[PBE] trigonal GaAlCu₂O₄ (P3̄m1) (remark: without LO-TO splitting): highest Γ-point phonon frequency = 746 cm^-1
[PBE+D3(BJ)] trigonal WSSe (P3̄m1), (0001)-plane biaxial strain: +1.5% (remark: without LO-TO splitting): highest Γ-point phonon frequency = 415 cm^-1; vs experimental value: WSSe (Janus 2H-type monolayer, P3m1): highest zone-centre phonon = 423 cm⁻¹ (monolayer, 10 K, Raman)
[PBEsol+D3(BJ)] beta-gallium(II) sulfide (P6₃/mmc), (0001)-plane biaxial strain: +1.5% (remark: without LO-TO splitting): highest Γ-point phonon frequency = 368 cm^-1; vs experimental value: unstrained GaS (layered hexagonal, P63/mmc): highest zone-centre phonon = 359 cm⁻¹ (Raman spectroscopy)
[MACE-MPA-0 (machine-learned potential)] cubic mercury(II) phosphide (Hg₃P₂) (Ia3̄) (remark: without LO-TO splitting): highest Γ-point phonon frequency = 280 cm^-1
[MACE-MPA-0 (machine-learned potential)] LaGa3 (Pm-3m) (remark: without LO-TO splitting): highest Γ-point phonon frequency = 160 cm^-1
[PBEsol] B1 indium nitride, cell parameters taken from HfN (remark: without LO-TO splitting): highest Γ-point phonon frequency = 381 cm^-1; vs experimental value: InN (F-43m): highest zone-centre phonon = 457 cm⁻¹ (film, Raman scattering)
[GFN1-xTB (tight binding)] α-titanium (P6₃/mmc) (remark: without LO-TO splitting): highest Γ-point phonon frequency = 303 cm^-1
[PBEsol] AgCu2Sb (F-43m), at 6 GPa (remark: without LO-TO splitting): highest Γ-point phonon frequency = 149 cm^-1
[PET-MAD-S 1.6 (machine-learned potential)] rhombohedral HfSiC₂ (R3m) (remark: without LO-TO splitting): highest Γ-point phonon frequency = 809 cm^-1
[PET-MAD-S 1.6 (machine-learned potential)] orthorhombic TlKTe (Pnma) (remark: without LO-TO splitting): highest Γ-point phonon frequency = 132 cm^-1
[revPBE] hexagonal-diamond Ge (P63/mmc), -0.5% uniaxial strain along [11-20] (remark: without LO-TO splitting): highest Γ-point phonon frequency = 276 cm^-1; vs experimental value: unstrained Ge (4-layer polytype, P63/mmc): highest zone-centre phonon = 299 cm⁻¹ (powder, Raman)
[PET-MAD-S 1.6 (machine-learned potential)] trigonal Al₂WTi (P3m1) (remark: without LO-TO splitting): highest Γ-point phonon frequency = 379 cm^-1
[SCC-DFTB (tight binding)] R8 silicon (R3̄), +1% equibiaxial strain in (0001), other strain components zero (remark: without LO-TO splitting): highest Γ-point phonon frequency = 474 cm^-1; vs experimental value: unstrained Si (Fd-3m): highest zone-centre phonon = 520 cm⁻¹ (Raman scattering)
[LDA] tetragonal CuBiSeO (P4/nmm), under an applied pressure of 8 GPa (remark: without LO-TO splitting): highest Γ-point phonon frequency = 472 cm^-1
[PET-OMAD-S (machine-learned potential)] tetragonal silver(II) oxide (AgO) (P4₂/mmc), +1.6% equibiaxial strain in (001), other strain components zero (remark: without LO-TO splitting): highest Γ-point phonon frequency = 458 cm^-1
[MACE-MPA-0 (machine-learned potential)] sulvanite Cu3NbS4 (P-43m), +2% uniaxial strain along [001], other dimensions held (remark: without LO-TO splitting): highest Γ-point phonon frequency = 407 cm^-1; vs experimental value: unstrained Cu3NbS4 (P-43m): highest zone-centre phonon = 440 cm⁻¹ (infrared reflectivity)
[SevenNet-0 (machine-learned potential)] monoclinic V₃WSi₂Ge₂ (Pm) (remark: doubtful: it relaxed to a cell whose proportions differ from the given one's by over 8%; without LO-TO splitting): highest Γ-point phonon frequency = 405 cm^-1
[PET-MAD-S 1.6 (machine-learned potential)] FeSi-type ruthenium monosilicide (P2₁3) (remark: without LO-TO splitting): highest Γ-point phonon frequency = 404 cm^-1
[SevenNet-0 (machine-learned potential)] trigonal AlLa₃O₆ (P3m1) (remark: without LO-TO splitting): highest Γ-point phonon frequency = 690 cm^-1
[MACE-MPA-0 (machine-learned potential)] tetragonal RuCoSi₄ (I4₁/amd) (remark: without LO-TO splitting): highest Γ-point phonon frequency = 383 cm^-1
[RPBE] CdS (F-43m), on the lattice of CdSe (remark: without LO-TO splitting): highest Γ-point phonon frequency = 155 cm^-1; vs experimental value: unstrained CdS (wurtzite, P63mc): zone-centre TO phonon = 235 cm⁻¹ (single crystal, E1)
[PBEsol] orthorhombic cesium peroxide (CsO) (Immm), (100)-plane biaxial strain: +2% (remark: without LO-TO splitting): highest Γ-point phonon frequency = 830 cm^-1; vs experimental value: unstrained CsO (Immm): highest zone-centre phonon = 742 cm⁻¹ (by Raman scattering)
[SevenNet-l3i5 (machine-learned potential)] Sr2ZrNbO6 (P4/mmm) (remark: without LO-TO splitting): highest Γ-point phonon frequency = 662 cm^-1
[SevenNet-0 (machine-learned potential)] orthorhombic IrRuTi₂O₈ (Cmm2) (remark: without LO-TO splitting): highest Γ-point phonon frequency = 697 cm^-1
[rVV10] CdCl2-type cobalt chloride, +1.6% [112̄0] uniaxial strain, lateral dimensions fixed (remark: without LO-TO splitting): highest Γ-point phonon frequency = 245 cm^-1
[GFN1-xTB (tight binding)] tetragonal GeBi₂Te₄ (I4̄m2) (remark: without LO-TO splitting): highest Γ-point phonon frequency = 148 cm^-1; vs experimental value: GeBi2Te4 (R-3m): highest zone-centre phonon = 152 cm⁻¹ (single crystal, 300 K, Raman scattering)
[PET-OMat-S (machine-learned potential)] ZnSnP2 (P-4m2) (remark: without LO-TO splitting): highest Γ-point phonon frequency = 321 cm^-1
[LDA] NiAs-type nickel(II) telluride (P6₃/mmc), -3% [0001] uniaxial strain, lateral dimensions fixed (remark: without LO-TO splitting): highest Γ-point phonon frequency = 254 cm^-1
[PET-OMat-S+D3(BJ) (machine-learned potential)] trigonal AuAgI₂ (P3m1) (remark: without LO-TO splitting): highest Γ-point phonon frequency = 130 cm^-1
[r²SCAN] tetragonal GaCr₂ (I4/mmm) (remark: without LO-TO splitting): highest Γ-point phonon frequency = 380 cm^-1
[GFN1-xTB (tight binding)] orthorhombic Mo₃WS₈ (Imm2) (remark: doubtful: it relaxed to a cell whose proportions differ from the given one's by over 8%; without LO-TO splitting): highest Γ-point phonon frequency = 429 cm^-1
[r2SCAN+rVV10] monoclinic SnTiS₄ (P2/m) (remark: without LO-TO splitting): highest Γ-point phonon frequency = 360 cm^-1